DFT results

Calculations on Ca1 Cu2 Mn1 O12 Tc4 (Immm) with r2SCAN+U yield a net magnetization μ₀M with unconstrained spin directions of 0.14 T and a net moment per magnetic atom from an unconstrained noncollinear calculation of 0.36 μB.

In experiments on TiO2 (I41/amd), the volume is 11.37 Å³/atom (298 K, diffraction). Calculations on anatase TiO2 (I41/amd) with r2SCAN+rVV10 yield a volume per atom of 11.3 Å³ per atom.

With r2SCAN+rVV10, we obtain for As1 O6 Sc3 (P21/m) an enthalpy of formation of -3.21 eV per atom.

With r2SCAN meta-GGA, we obtain for Ge1 Sc2 Y1 (P42/n) a calculated density of 4.37 g/cc, an energy above the convex hull of competing phases of 73 meV/atom, a crystal binding energy relative to isolated atoms of 4.58 eV per atom and a D(EF) of 0.81 per eV per atom.

With r2SCAN meta-GGA, we obtain for Al1 C1 N1 O2 (C2/c) an enthalpy of formation of -1.52 eV per atom.

Calculations on Cr1 Nb1 Se4 (P3m1) with r2SCAN+rVV10 yield a volume per atom of 21.7 Å³ per atom.

Calculations on Au2 Mn1 Sn3 (C2221) with r2SCAN meta-GGA yield an enthalpy of formation of -0.09 eV per atom.

With r2SCAN meta-GGA, we obtain for RhO2 (P-3m1) a volume per atom of 11.7 Å³ per atom.

Calculations on Cs1 Sb1 Zn1 (P63/mmc) with r2SCAN+rVV10 yield a net magnetic moment μ of 0.00 μB per atom.

With r2SCAN+rVV10, we obtain for F3 Pb1 (Fm-3m) a volume per atom of 11.6 Å³ per atom.

Calculations on Ni1 S6 Sb2 Sn1 (P21/c) with r2SCAN+rVV10 yield an enthalpy of formation of -0.41 eV per atom.

With r2SCAN meta-GGA, we obtain for Al1 Ge2 Ni1 (I4/mmm) a volume per atom of 16.0 Å³ per atom.

With r2SCAN meta-GGA, we obtain for N1 O3 P2 Sc1 Th3 (P21/m) a modulus of rigidity of 78 GPa and a modulus of elasticity of 197 GPa.

With r2SCAN meta-GGA, we obtain for the (0001) surface of FeIr2B (P63/mmc) a surface energy of 2.45 J/m^2.

With the RPA on formation and cohesion (on r2SCAN's orbitals), we obtain for Ba1 Hf1 La3 O12 Sc1 Y2 (P1) an E_f (RPA) of -3.72 eV per atom.

Calculations on Ca2 Cu2 Te3 (P-1) with r2SCAN meta-GGA yield a net magnetic moment μ of 0.00 μB per atom.

With r2SCAN meta-GGA, we obtain for Ge2 La2 N5 V1 (P21) a calculated density of 5.71 g/cc, an energy above the convex hull of competing phases of 65 meV/atom and a crystal binding energy relative to isolated atoms of 5.44 eV per atom.

Calculations on IrCu2Ag (P4/nmm) with PET-MAD, harmonic, on a structure that the potential relaxed and DFT didn't yield a wavenumber of the lowest-lying q = 0 optical phonon computed with an ML potential (negative for an unstable mode) of 5 1/cm, a highest zone-centre mode wavenumber from an ML force field neglecting LO/TO splitting of 246 1/cm, a lowest vibrational wavenumber among modes that double the unit cell (machine-learned force field, negative when imaginary) of -20 1/cm, a largest imaginary phonon frequency from a machine-learning potential (given as negative, 0 if none) of -20 1/cm and a MLIP maximum phonon frequency of 254 1/cm.

With r2SCAN+rVV10, we obtain for Hf1 La1 O6 Ta1 (P21/c) a net magnetic moment μ of 0.00 μB per atom.

With rev-vdW-DF2, we obtain for BiTaCl8 (C2/c) a volume per atom of 31.2 Å³ per atom.

With HSE06 hybrid DFT, we obtain for B2 Ge2 O7 (C2) a computed minimum direct band gap of 6.52 eV.

Experimentally, La1 Ni1 (Cmcm) has a formation enthalpy of -49.6 kJ/mol, or -0.257 eV/atom (298 K, high temperature calorimetry). With r2SCAN meta-GGA, we obtain for La1 Ni1 (P63/mmc) an enthalpy of formation of -0.24 eV per atom.

With r2SCAN meta-GGA, we obtain for Co3 Cu1 Ni4 (R-3m) an enthalpy of formation of 0.02 eV per atom.

Calculations on a (001)-oriented Al1 C1 Cr1 Mn1 surface (Pmma) with r2SCAN meta-GGA yield a surface energy of 1.81 J/m^2.

Calculations on AuSnO(BO3) (Pnma) with r2SCAN+rVV10 yield a volume per atom of 13.1 Å³ per atom.

Experimentally, Ge3N4 (phase not stated) has a density of 5.25 g/cm³ (300 K). Calculations on germanium nitride (Ge3N4) (Pbcn) with r2SCAN meta-GGA yield a calculated density of 4.93 g/cc and a crystal binding energy relative to isolated atoms of 4.48 eV per atom.

With r2SCAN meta-GGA, we obtain for Sr-122 (SrFe2As2) (I4/mmm) an enthalpy of formation of -0.64 eV per atom.

Calculations on ZnSnN2 (P3m1) with r2SCAN+rVV10 yield a calculated density of 7.29 g/cc, an energy above the convex hull of competing phases of 116 meV/atom and a crystal binding energy relative to isolated atoms of 3.72 eV per atom.

With r2SCAN+rVV10, we obtain for Cu1 Pd2 Rb2 S4 (Cmcm) a modulus of rigidity of 12 GPa and a modulus of elasticity of 32 GPa.

Calculations on Be1 N2 W1 (R3m) with HSE06 hybrid DFT yield a computed Eg of 1.88 eV.

Calculations on Co1 Cs2 N1 (I4/mcm) with r2SCAN meta-GGA yield a calculated density of 3.89 g/cc, an energy above the convex hull of competing phases of 123 meV/atom, a crystal binding energy relative to isolated atoms of 2.68 eV per atom and a D(EF) of 0.29 per eV per atom.

Calculations on S5 Ta2 (C2/c) with r2SCAN+rVV10 yield an enthalpy of formation of -0.91 eV per atom.